Benchmark for RbLiF2 (C2/c)

Volume: calculated: PET-MAD-S 1.6 (machine-learned potential) 15.56 Å³/atom; PET-OMat-S (machine-learned potential) 16.49 Å³/atom; the RPA on the volume (on PBEsol's orbitals) 15.62 Å³/atom; PBE 16.59 Å³/atom; SevenNet-l3i5 (machine-learned potential) 16.68 Å³/atom; MACE-MPA-0 (machine-learned potential) 16.94 Å³/atom; r2SCAN0 15.31 Å³/atom; PBEsol 15.53 Å³/atom; r2SCAN 15.56 Å³/atom | measured: 15.92 Å³/atom (diffraction)